Compound	Space group	System	Functional	Remark	Result	expt.
trigonal Al2BAs3	P3m1, trigonal	arsenic-site selenium (next to 1 B), 1 in 12	GGA-PBE	-	lattice parameter a 3.838 Å; lattice parameter c 9.578 Å; mean nearest-neighbor distance d_NN of the dopant site 2.182 Å; relative variation of the volume per atom -0.214 %	-
rhombohedral NiSnBr6	R3, rhombohedral	freestanding sheet, 1 layer	GGA-PBEsol	-	electron affinity χ 5.18 eV	-
HfTi2N3	P-3m1	-	GGA-PBE	-	D(E) averaged from about 0.4 eV below to about 0.4 eV above E_F 0.379 states/eV per atom	-
(100) monoclinic NbReSi4 surface	C2/m, monoclinic	11.9 Å film	GGA-PBE	-	mean NN distance 2.531 Å; film thickness (nucleus to nucleus) 10.85 Å; closest atom–atom distance 2.421 Å	-
hexagonal Ag2InGaO4	P-6m2, hexagonal	oxygen-site nitrogen (site 2 of 4), 12.5% N	GGA-PBE	-	total spin moment per cell 0.949 μB; highest spin moment of any atom 0.505 μB	-
orthorhombic chromium monoboride	-	-	GGA-PBEsol	-	lattice parameter a 2.898 Å; b 7.778 Å; lattice parameter c 2.896 Å; crystallographic density D_x 6.391 g cm⁻³; mean NN distance 1.955 Å; closest atom–atom distance 1.767 Å	a = 2.967, b = 7.853, c = 2.927 Å (polycrystal, X-ray diffraction, on the paper's own axes), density 6.05 g/cm³ (orthorhombic (ξ), pycnometry)
monoclinic Cr5Te8	-	neutral native chromium interstitial, 26-atom cell	GGA-PBEsol	-	maximum displacement of a host atom from its unrelaxed position 0.095 Å	-
HfZrC2	R-3m	(10-10) surface, 5.7 Å film	GGA-PBE	doubtful: it includes the strain energy of another functional's geometry	γ_surf 3.82 J/m^2	-